First-principles data

TASK gives Ca2TiO4 (I4/mmm) (remark: doubtful) a conduction-band effective mass of 0.65 m_e.
DFT (LDA) gives SrO (P63/mmc) (+2% biaxial strain in the (11-20) plane) (remark: doubtful) a conduction-band effective mass of 0.69 m_e. Experiment gives unstrained SrO (Fm-3m) an electron mass of 0.77 m_e (polaron, Hall mobility).
MS0 predicts that Ge3SnSe2Te2 (P4mm) has a conduction-band effective mass of 0.19 m_e.
DFT-r2SCAN gives Bi2S3 (P31c) (+1.6% biaxial strain in the (0001) plane, other dimensions held) a conduction-band effective mass of 0.27 m_e. In the lab, Bi2S3 (Pnma) shows an electron mass of 0.76 m_e (polycrystal, 3.4e+19 carriers per cm³, 295 K).
DFT-PBEsol predicts that GaAl4BP6 (Cm) has a conduction-band effective mass of 0.38 m_e.
DFT-PBEsol gives Ga4Al2AsSb5 (C2) (+0.5% biaxial strain in the (001) plane) a conduction-band effective mass of 0.03 m_e.
rVV10 predicts that SiCl2F3I (Cmce) (at 1 GPa) has a conduction-band effective mass of 1.25 m_e.
r²SCAN+D3(BJ) gives ordered As2Te1.5S1.5 (Cm) (-1.2% biaxial strain in the (001) plane) a conduction-band effective mass of 0.26 m_e.
DFT-PBEsol gives Mg3ZnPb2S4Se2 (P1) (+1.5% biaxial strain in the (001) plane) a conduction-band effective mass of 0.59 m_e.
DFT (LDA) gives Hf2SnS2Se4 (P3m1) (at 2 GPa) (remark: doubtful: the gap is so narrow that the bands may be inverted) a conduction-band effective mass of 0.39 m_e.
DFT-HSE06 gives orthorhombic MgSiN2 (+1.6% uniaxial strain along [001]) a conduction-band effective mass of 0.36 m_e.
HSE06+D3(BJ) gives C6H4BrN3 (Fdd2) a conduction-band effective mass of 1.90 m_e.